Calculated properties

Sc3Fe5Co (space group P-3m1) was studied in r2SCAN, where its density equals 6.02 g cm⁻³, its E_compound − E_competing phases equals -5 meV per atom, its cohesive energy equals 4.69 eV per atom and its DOS(E_F) equals 0.25 per eV per atom.

Within r2SCAN+rVV10, intermetallic Na₂La₂Th₅ (space group P3̄m1) is found to have a volume per atom of 33 Å³ per atom.

HfZnGe (hafnium zinc germanide) (space group I4/mmm) was studied in r2SCAN, where its K_0 equals 123 GPa.

CaSn₂Te₃ (calcium tin telluride) (space group P4/mmm) was studied in r2SCAN, where its density equals 5.61 g cm⁻³, its E_compound − E_competing phases equals 9 meV per atom and its cohesive energy equals 3.37 eV per atom.

Within r2SCAN+rVV10, the (101) surface of Ba40MoCBi15O15 (space group Cm) is found to have a specific surface energy of 0.5 J m⁻².

A neutral missing Cd atom in K₂Cd₃Te₄ (potassium cadmium telluride) (space group Pm) was studied in r2SCAN+rVV10, where its change in total cell magnetization due to one vacancy equals 0.00 Bohr magnetons.

Cs₂SnF₄ (cesium tin fluoride) (space group Pmmn) was studied in r2SCAN, where its volume per atom equals 28 Å³ per atom.

MgCd2ZnS4 (space group I-42m) was studied in HSE06, where its theoretical direct band gap equals 2.88 eV and its theoretical band gap with SOC equals 2.85 eV.

intermetallic YPtAu₂ (space group Pmmn) was studied in r2SCAN, where its net magnetization equals 0.0 Bohr magnetons per atom.

Within r2SCAN, the (100) surface of MoSn16Ge15Si31As (space group P1) is found to have a specific surface energy of 1.0 J m⁻².

Within r2SCAN, ScGaTe3 (space group Cmc21) is found to have an E_f of -0.9 eV per atom.

Within HSE06, CsS₅Se₄ (space group P1̄) is found to have a theoretical direct band gap of 1.74 eV.

Experimentally, Sc2Te3 (Fddd) has a volume of 29.41 Å³/atom (298 K, diffraction). Sc₂Te₃ (scandium telluride) (space group P2/m) (spin-restricted) was studied in r2SCAN+rVV10, where its volume per atom equals 30 Å³ per atom.

In experiments on FeB (Pnma), the band gap is 0 eV (a metal, no gap). FeB (iron boride) (space group Cmcm) (double counting: fixed, kelvin: 600) was studied in r2SCAN+DMFT at 600 K with a fixed double counting, paramagnetic, where its E_g (DMFT, paramagnetic) equals 0.0 eV.

N₄O₁₂Ti (space group P2₁/c) was studied in HSE06, where its theoretical direct band gap equals 4.72 eV.

Tl₂Ba₂Cu₃F₁₂ (thallium barium copper fluoride) (space group Pn3̄) was studied in r2SCAN, where its density equals 6.39 g cm⁻³, its E_compound − E_competing phases equals 27 meV per atom and its cohesive energy equals 4.21 eV per atom.